| crystal | space group | system | theory | remark | result | experiment |
|---|---|---|---|---|---|---|
| trigonal antimony selenoiodide | P3m1 | - | DFT-LDA | - | volume 30.5 Å³ per atom | SbSeI (Pnma): volume 31.15 Å³/atom (diffraction) |
| tetragonal ZnAuIrZr | I-4m2 | - | HSE06 hybrid DFT | - | density of states within about 0.2 eV of the Fermi level 0.127 states/eV per atom | - |
| SrLiO2 | P4/mmm | - | MACE-MPA-0 (machine-learned potential) | - | lowest optical phonon at the zone centre (negative if imaginary) 99.36 cm⁻¹ | - |
| tetragonal niobium tetrafluoride | I4/mmm | - | r2SCAN+rVV10 | - | lattice constant a 4.069 Å; lattice constant c 7.793 Å; density 4.348 g/cm³; mean distance to the nearest neighbour 1.939 Å; shortest distance from F to its first shell of neighbours 1.876 Å; longest distance from F to its first shell of neighbours 2.034 Å | a = 4.08, c = 8.16 Å (tetragonal SnF4 type, X-ray diffraction), density 4.01 g/cm³ (tetragonal, 298 K) |
| trigonal GeRu2O6 | P-31m | - | DFT-LDA | - | density of states within about 0.2 eV of the Fermi level 0.773 states/eV per atom; largest spin moment on one atom 0.000 μB; spin polarisation near the Fermi level 3.22 % | - |
| rhombohedral IrKSe2 | R-3m | - | r2SCAN+rVV10 | - | calculated band gap 1.20 eV | - |
| rhombohedral Cu2Pt6Ca3Sr | R3m | - | r2SCAN meta-GGA | - | formation energy -0.86 eV per atom | - |
| trigonal PtPd3S8 | P-3m1 | - | r2SCAN+D3(BJ) | - | calculated band gap 0.00 eV | - |
| orthorhombic Cd3Co2FeRh3Sc3 | Imm2 | - | optB86b-vdW | - | magnetic moment 0.22 μB per atom | - |
| trigonal LaCaNaF6 | P3 | ε_biax = -3% in the (0001) plane, all other strains zero | vdW-DF3-opt1 | - | energy relative to the unstrained cell 14.11 meV/atom; mean in-plane stress, positive in tension -6.064 GPa | - |
| rhombohedral COTe | R3m | - | rev-vdW-DF2 | doubtful: two programs disagree under rev-vdW-DF2 | volume 26.8 Å³ per atom | - |
| Hf2SnS3Se3 | P3m1 | +3% biaxial strain in the (0001) plane | rVV10 | without LO-TO splitting | highest zone-center phonon 305 cm⁻¹ | - |